DFT results

- W₄TeS₇ (R3m, rhombohedral): HSE06 calculated direct band gap 2.123 eV
- BaYLiSe3 (P21/m): AM05 effective mass of electrons 0.45 mₑ
- C₂H₂N₂S (Pnma, orthorhombic): rVV10 (remark: without LO-TO splitting) highest-frequency Γ mode without LO–TO splitting 3353 cm⁻¹
- HfRhP (Pnma), +3% biaxial strain in the (001) plane: r2SCAN+SOC V/N 15.5 Å³/atom
- Hf₈Ni₄As₃P (Cm, monoclinic), +1.5% (001) biaxial strain, out-of-plane dimension fixed: SevenNet-l3i5 (machine-learned potential) total energy per atom referenced to zero strain 7.886 meV atom⁻¹, average in-plane stress (σ_xx + σ_yy)/2 (tensile > 0) 4.744 GPa
- Y8Fe2InGa5 (I4/mmm): PET-OMat-S (machine-learned potential) C44 38.92 GPa, ν_H 0.270, isotropic aggregate V_P 4.022 km/s, v_t (polycrystal) 2.258 km/s, Debye temperature (elastic) 264.8 K
- alpha-elemental iron: SevenNet-l3i5 (machine-learned potential) V/N 11.5 Å³/atom; vs experimental value: volume = 11.64 Å³/atom (10 K, diffraction)
- tetragonal strontium nickel tungstate, -2% strain applied along the [001] axis: r2SCAN (remark: doubtful) effective mass of electrons 0.95 mₑ
- Sr₃V₂O₈ (strontium orthovanadate) (R-3m, rhombohedral), (10-10) plane strained biaxially by +1%: HSE06 calculated direct band gap 5.534 eV, total energy per atom referenced to zero strain 1.295 meV atom⁻¹, average in-plane stress (σ_xx + σ_yy)/2 (tensile > 0) 1.597 GPa; vs experimental value: unstrained Sr3V2O8 (R-3m): band gap = 3.45 eV (powder, 295 K, UV-visible diffuse reflectance)
- CaZrO₃ (calcium zirconium oxide) (R-3c, rhombohedral): PBEsol (remark: without LO-TO splitting) highest-frequency Γ mode without LO–TO splitting 784 cm⁻¹
- CaFeIrGe₂ (C2, monoclinic): PET-OMat-S (machine-learned potential) v_t (polycrystal) 2.574 km/s, Debye temperature (elastic) 328.2 K
- perovskite thallium manganese trifluoride: PBEsol magnetic moment per atom 0.00 μB/atom
- UNi4In (F-43m), +1.5% uniaxial strain along [110]: r2SCAN calculated band-gap energy 0.00 eV
- Zn₃HgSSe₃ (Pm, monoclinic): HSE06 calculated band-gap energy 1.58 eV
- ScBr₂I (C2/m, monoclinic), (001) plane strained biaxially by +1.2%: rev-vdW-DF2 effective mass of electrons 1.25 mₑ
- BaCu2S2 (I4/mmm): r2SCAN (remark: doubtful: the differences between the cells may be largely numerical noise or rounding) minimum optical phonon frequency ω_min at the Γ point (imaginary modes negative) 74.95 cm⁻¹
- rock-salt scandium monoselenide (Fm-3m, cubic), (111) plane strained biaxially by -4.5%: HSE06 calculated band-gap energy 0.00 eV
- AgCu5 (P-3m1): WC electronic density of states near the Fermi level (within about 0.2 eV) 0.287 states/eV per atom
- Nb₅Ga₆ (Cmmm, orthorhombic): r2SCAN heat of formation -0.31 eV atom⁻¹
- HfMnCoRh (F-43m, cubic), +1% strain applied along the [001] axis: TPSS calculated band-gap energy 0.00 eV
- WNi₃ (P6₃/mmc, hexagonal), (11-20) plane strained biaxially by +1.2%: PET-OMat-S (machine-learned potential) total energy per atom referenced to zero strain 4.003 meV atom⁻¹, average in-plane stress (σ_xx + σ_yy)/2 (tensile > 0) 4.488 GPa
- Pd₇Cd (Fm-3m, cubic): LDA V/N 14.6 Å³/atom
- Ni₅PdGe₃ (Amm2, orthorhombic): HSE06 (remark: doubtful: it relaxed to a cell whose proportions differ from the given one's by over 8%) V/N 12.3 Å³/atom
- YMnC (P4₂/mmc, tetragonal): LDA (remark: not the ground state) magnetic moment per atom 0.75 μB/atom